First-principles data

Q: What does HSE06 give for PbSnCdSe3 (#11)?
A: The crystal density is 6.095 g/cc, the average nearest-neighbor distance ⟨dNN⟩ is 2.720 Å, the cell parameter a is 8.908 Å, the cell parameter along the b axis is 4.237 Å, the c-axis length is 9.772 Å and the β (conventional cell) is 93.90 deg.

Task: estimate the LDA result for NbWMn2 (#123) (P4/mmm atomic arrangement with 33% mixed pairs) (remark: doubtful: it includes the strain energy of another functional's geometry).
Answer: E − E(Fm-3m ordering) 7.500 meV/atom

Q: What does r2SCAN give for Fe4Pt3Pd (#47)?
A: The net magnetization is 1.77 Bohr magnetons per atom.

Task: estimate the HSE06 result for La4PtO8 (#65) (1.5 GPa).
Answer: average electron effective mass 0.51 m_e

Q: What does PET-OMat-S (machine-learned potential) give for CuAu-ordered CuInS2?
A: The volume is 21.7 Å^3/atom.
Experiment gives CuInS2 (I-42d) a volume of 21.22 Å³/atom (diffraction).

Q: What does PBEsol give for NbWCo8 (P4/m)?
A: The D(E) averaged from about 0.2 eV below to about 0.2 eV above EF is 1.329 states/eV per atom, the DOS spin polarization near EF is -23.95 % and the largest atomic spin magnetic moment is 0.971 μ_B.

Task: estimate the LAK result for Pb2SnHf3O9 (#65).
Answer: optical transition energy (median) 6.511 eV

Task: estimate the r2SCAN result for Zr2W3Cr (R-3m).
Answer: volume 17.6 Å^3/atom

Task: estimate the HSE06 result for NbRuCu4 (#216).
Answer: D(E) averaged from about 0.2 eV below to about 0.2 eV above EF 0.428 states/eV per atom

Q: What does MACE-MPA-0+D3(BJ) (machine-learned potential) give for C20Br14N4 (#2) (3 GPa)?
A: The volume is 17.8 Å^3/atom.

Q: What does PBEsol give for LaMoN3 (Ama2)?
A: The optical transition energy (median) is 4.493 eV.

Q: What does HSE06 give for MnTe2 (#64)?
A: The net magnetization is 1.05 Bohr magnetons per atom.

Task: estimate the HSE06 result for PdAuSn6 (#148).
Answer: volume 24.7 Å^3/atom

Q: What does HSE06 give for CuGaO2 (Pna21) (-2.4% uniaxial strain along [001])?
A: The calculated direct band gap is 1.339 eV and the optical transition energy (median) is 7.134 eV.
Measurements on unstrained CuGaO2 (Pna21) find a band gap of 1.47 eV (powder, diffuse reflectance absorption edge).

Q: What does HSE06+D3 give for montroydite (HgO) (ε_biax = -2.4% in the (010) plane, all other strains zero)?
A: The calculated band-gap energy is 2.67 eV.
As measured, unstrained HgO (Pnma) has a band gap of 2.2 eV (at an unstated temperature).

Q: What does rMS-RPBEl give for PdNi2In (#119)?
A: The volume is 13.9 Å^3/atom.